First-principles data

CsCaN₃Cl₂ (Pnma); DFT-HSE06; calculated least direct gap 6.03 eV
Co₄CaLiSi₄ (P4/mmm); DFT-r2SCAN; volume 14.1 Å³/atom
AcLaCs₂O₄ (P3̄m1); DFT-HSE06; static permittivity 21.3
K₃As (P6₃/mmc); vdW-DF-cx; volume 36.8 Å³/atom; vs lab value: volume 36.99 Å³/atom (diffraction)